- CaCr2O4 in Pnma: hybrid HSE06, quasi-harmonic to first order linear expansion coefficient α averaged over 300–1000 K with the HSE06 hybrid functional 8.91 ×10⁻⁶ K⁻¹, coefficient of linear thermal expansion α_L at 300 K, averaged over directions (HSE06 hybrid functional) 7.3 ×10⁻⁶ K⁻¹, mode-averaged Gruneisen parameter ⟨γ⟩ from HSE06 at T = 300 K 1.38, HSE06-calculated thermal pressure slope α_V·K_T at 300 K 4.11 MPa/K; vs experiment: linear thermal expansion coefficient = 9.47 10⁻⁶/K (301 to 973 K, high-temperature synchrotron X-ray diffraction)